| Compound | Symmetry | Case | Theory | Remark | Mean atomic volume [A^3/atom] | expt. |
|---|---|---|---|---|---|---|
| VTaBi2O8 | P2/c | - | DFT (r2SCAN) | - | 15.1 | - |
| C10H10Br2N2Pd | C2/m | -1% biaxial strain in the (100) plane | r²SCAN+rVV10 | - | 11.6 | - |
| SnZn2C2 | Imm2 | - | rev-vdW-DF2 | - | 15.7 | - |
| Lu2NBi | P4/nmm | - | DFT-PBEsol | - | 21.2 | - |
| ordered K0.5Na0.5BaBr3 | R3 | - | DFT-PBEsol | - | 38.3 | - |
| double perovskite ZnUBa2O6 | - | biaxially strained by +4.5% in the (001) plane | r²SCAN+rVV10 | - | 15.4 | - |
| VHf5C6 | C2/m | - | SevenNet-0 (machine-learned potential) | - | 12.1 | - |
| ZrTiPt10 | C2/m | - | SevenNet-l3i5 (machine-learned potential) | - | 15.9 | - |
| Pb2Sn2GeSTe4 | Imm2 | biaxially strained by -1% in the (001) plane | DFT (r2SCAN) | - | 31.1 | - |
| BaGa | P-1 | - | DFT (r2SCAN) | - | 33.5 | - |
| HgTa8 | I4/mmm | +0.8% uniaxial strain parallel to [110] | DFT-PBEsol | - | 18.0 | - |
| AlCuAgNi | Pmmm | biaxially strained by +1% in the (001) plane | DFT-PBEsol | - | 13.1 | - |
| Zn3Ta5 | I4/mcm | - | DFT-PBEsol | - | 16.1 | - |
| SnMgP2O8 | C2/m | - | r²SCAN-L | - | 11.4 | - |
| C8H10 | Pbca | biaxially strained by -1.5% in the (100) plane | r²SCAN+D3(BJ) | doubtful: two programs disagree under rVV10 | 9.0 | unstrained C8H10 (Pbca): volume = 9.77 Å³/atom (150 K, diffraction) |
| cubic potassium hexachlorostannate | Fm-3m | - | PET-OMat-S (machine-learned potential) | - | 30.0 | volume = 27.45 Å³/atom (diffraction) |
| W3VMn8 | P3m1 | +1.2% biaxial strain in the (0001) plane | DFT-PBEsol | - | 12.0 | - |
| BeCd3S2Te2 | Pm | biaxially strained by -1.5% in the (001) plane | PET-OMat-S (machine-learned potential) | - | 27.0 | - |
| yttrium trihydride | Pmmn | - | DFT-PBEsol | - | 8.5 | YH3 (P-3c1): volume = 9.57 Å³/atom (diffraction) |
| Fr3HCl2 | P-3m1 | - | hybrid DFT (HSE06) | - | 42.9 | - |
| C5FeO5 | C2/c | - | PET-MAD-S 1.6+D3(BJ) (machine-learned potential) | - | 15.0 | volume = 16.01 Å³/atom (diffraction) |
| CoZr4N5 | I4/m | spins alternating (110) planes | hybrid DFT (HSE06) | - | 11.6 | - |
| Al6O | R-3m | - | MACE-MPA-0 (machine-learned potential) | - | 21.7 | - |
| C38H22 | P2_1/c | at 2 gigapascals | r²SCAN+D4 | - | 9.1 | C38H22 (P21/c) at ambient pressure: volume = 10.64 Å³/atom (173 K, diffraction) |
| CoAs | P63/mmc | - | PET-OMat-S (machine-learned potential) | - | 13.9 | CoAs (Cmcm): volume = 13.43 Å³/atom (diffraction) |
| BiZnCaSb | I4/mmm | - | DFT-PBEsol | - | 25.5 | - |
| Ta2HgO6 | P4_2/mnm | biaxially strained by -1.5% in the (001) plane | DFT-PBEsol | - | 12.5 | - |
| NbRu3O8 | C2/m | at 5 GPa | MACE-MPA-0 (machine-learned potential) | - | 11.1 | - |
| Cu2YO4 | I4_1/a | biaxially strained by +1.5% in the (001) plane | DFT-PBEsol | - | 10.9 | - |
| Ga6P2AsSb3 | P3m1 | - | hybrid DFT (HSE06) | - | 24.8 | - |
| Ru3Si | Fm-3m | - | DFT-PBEsol | - | 13.2 | - |
| silicon ditelluride | I4/mcm | - | rev-vdW-DF2 | - | 36.4 | - |